DFT results

When Zn2Al2S5 (space group P21) is calculated with r2SCAN meta-GGA, the refractive index for light polarized at θ = 31° from z and φ = 180° from x is 2.192, the refractive index for light polarized at θ = 59° from z and φ = 0° from x is 2.194 and the refractive index for light polarized along the b axis is 2.212.
When Sr4BiPO (space group I4mm) is calculated with r²SCAN and r²SCAN+rVV10, the ordinary index of refraction n_o (E ⊥ c) is 2.708 and the refractive index n_c (E ∥ c) is 2.614.
When MgZnTeSe (space group R3m) is calculated with r²SCAN and r²SCAN+rVV10, the ordinary index of refraction n_o (E ⊥ c) is 2.441 and the refractive index n_c (E ∥ c) is 2.356.
When Mg3Ga2Se6 (space group R3) is calculated with r2SCAN meta-GGA, the ordinary index of refraction n_o (E ⊥ c) is 2.293 and the refractive index n_c (E ∥ c) is 2.277.
We ran r²SCAN and r²SCAN+rVV10 on HgCd2SeS2 (space group Cmc21) and found that its n_a is 2.601, its refractive index for light polarized along the b axis is 2.601 and its refractive index n_c (E ∥ c) is 2.622.
We ran r2SCAN meta-GGA on strontium zinc oxysulfide (space group P63mc) and found that its ordinary index of refraction n_o (E ⊥ c) is 2.152 and its refractive index n_c (E ∥ c) is 1.975.
When K(NH3)2NH2 (space group C2221) is calculated with r2SCAN meta-GGA, the n_a is 1.549, the refractive index for light polarized along the b axis is 1.652 and the refractive index n_c (E ∥ c) is 1.531.
When Sb2O2(SO4) (space group P21212) is calculated with r2SCAN meta-GGA, the n_a is 1.930, the refractive index for light polarized along the b axis is 1.954 and the refractive index n_c (E ∥ c) is 1.811.
When barium trisulfide (space group P21212) is calculated with r²SCAN and r²SCAN+rVV10, the n_a is 2.028, the refractive index for light polarized along the b axis is 2.512 and the refractive index n_c (E ∥ c) is 2.519.
When AgCd2GaTe4 (space group I-42m) is calculated with r2SCAN meta-GGA, the ordinary index of refraction n_o (E ⊥ c) is 2.918 and the refractive index n_c (E ∥ c) is 2.913.
We ran r2SCAN meta-GGA on C4H5LiO6 (space group P21) and found that its refractive index for light polarized along the b axis is 1.470, its refractive index for light polarized at θ = 80° from z and φ = 180° from x is 1.546 and its refractive index for light polarized at θ = 10° from z and φ = 0° from x is 1.579.
We ran r2SCAN meta-GGA on tantalum oxide nitride (space group I41md) and found that its ordinary index of refraction n_o (E ⊥ c) is 2.607 and its refractive index n_c (E ∥ c) is 2.548.
We ran r2SCAN meta-GGA on ScAl3N4 (space group Cm) and found that its refractive index for light polarized at θ = 48° from z and φ = 180° from x is 2.170, its refractive index for light polarized along the b axis is 2.186 and its refractive index for light polarized at θ = 42° from z and φ = 0° from x is 2.222.
When YAuSe2 (space group Pmn21) is calculated with r²SCAN and r²SCAN+rVV10, the n_a is 2.782, the refractive index for light polarized along the b axis is 3.062 and the refractive index n_c (E ∥ c) is 2.911.
When SrAg2SiSe2S2 (space group C2) is calculated with r2SCAN meta-GGA, the refractive index for light polarized at θ = 60° from z and φ = 0° from x is 2.343, the refractive index for light polarized at θ = 30° from z and φ = 180° from x is 2.510 and the refractive index for light polarized along the b axis is 2.589.
When Zn2SeS (space group P3m1) is calculated with r2SCAN meta-GGA, the ordinary index of refraction n_o (E ⊥ c) is 2.408 and the refractive index n_c (E ∥ c) is 2.429.
We ran r2SCAN meta-GGA on Ca3Sn2O7 (space group Cmc21) and found that its n_a is 1.922, its refractive index for light polarized along the b axis is 1.939 and its refractive index n_c (E ∥ c) is 1.938.
We ran r2SCAN meta-GGA on Ag3HfF7 (space group Cm) and found that its refractive index for light polarized at θ = 61° from z and φ = 0° from x is 1.686, its refractive index for light polarized along the b axis is 1.710 and its refractive index n_c (E ∥ c) is 1.723.
When Ga2Se3 (F-43m) is measured, the refractive index is 2.7 (Wemple-DiDomenico fit to the index from reflectance below the gap). We ran r2SCAN meta-GGA on digallium triselenide (space group I41md) and found that its ordinary index of refraction n_o (E ⊥ c) is 2.389 and its refractive index n_c (E ∥ c) is 2.314.
We ran r2SCAN meta-GGA on Sb3AsS6 (space group Cmc21) and found that its n_a is 2.896, its refractive index for light polarized along the b axis is 2.902 and its refractive index n_c (E ∥ c) is 2.847.
We ran r2SCAN meta-GGA on Ba3SrY2Sb2O12 (space group R3) and found that its ordinary index of refraction n_o (E ⊥ c) is 1.978 and its refractive index n_c (E ∥ c) is 1.967.
We ran r2SCAN meta-GGA on CuMg2InS4 (space group I-42m) and found that its ordinary index of refraction n_o (E ⊥ c) is 2.365 and its refractive index n_c (E ∥ c) is 2.256.
We ran r²SCAN and r²SCAN+rVV10 on BaSe2S (space group P-421m) and found that its ordinary index of refraction n_o (E ⊥ c) is 2.593 and its refractive index n_c (E ∥ c) is 2.410.
When orthorhombic magnesium silicon nitride is calculated with r2SCAN meta-GGA, the n_a is 2.020, the refractive index for light polarized along the b axis is 2.004 and the refractive index n_c (E ∥ c) is 2.033.
When InAlSb2 (space group I-42d) is calculated with r²SCAN and r²SCAN+rVV10, the ordinary index of refraction n_o (E ⊥ c) is 3.476 and the refractive index n_c (E ∥ c) is 3.443.
We ran r2SCAN meta-GGA on Cs3B6H12Se4Br (space group P63mc) and found that its ordinary index of refraction n_o (E ⊥ c) is 1.755 and its refractive index n_c (E ∥ c) is 1.756.
We ran r2SCAN meta-GGA on digallium tritelluride (space group Cc) and found that its refractive index for light polarized along the b axis is 3.100, its refractive index for light polarized at θ = 75° from z and φ = 0° from x is 3.109 and its refractive index for light polarized at θ = 15° from z and φ = 180° from x is 3.246.
We ran r2SCAN meta-GGA on SrCuGaF6 (space group C2) and found that its refractive index for light polarized at θ = 30° from z and φ = 0° from x is 1.497, its refractive index for light polarized at θ = 60° from z and φ = 180° from x is 1.529 and its refractive index for light polarized along the b axis is 1.554.
We ran r2SCAN meta-GGA on CdBe4Te5 (space group I-4m2) and found that its ordinary index of refraction n_o (E ⊥ c) is 2.651 and its refractive index n_c (E ∥ c) is 2.694.
When Zn4TeSe3 (space group R3m) is calculated with r²SCAN and r²SCAN+rVV10, the ordinary index of refraction n_o (E ⊥ c) is 2.616 and the refractive index n_c (E ∥ c) is 2.610.
We ran r2SCAN meta-GGA on In4SiS4 (space group Cc) and found that its refractive index for light polarized at θ = 69° from z and φ = 180° from x is 3.122, its refractive index for light polarized at θ = 21° from z and φ = 0° from x is 3.286 and its refractive index for light polarized along the b axis is 3.617.
When Ag2Bi2O2SeS (space group P4mm) is calculated with r2SCAN meta-GGA, the ordinary index of refraction n_o (E ⊥ c) is 3.276 and the refractive index n_c (E ∥ c) is 3.100.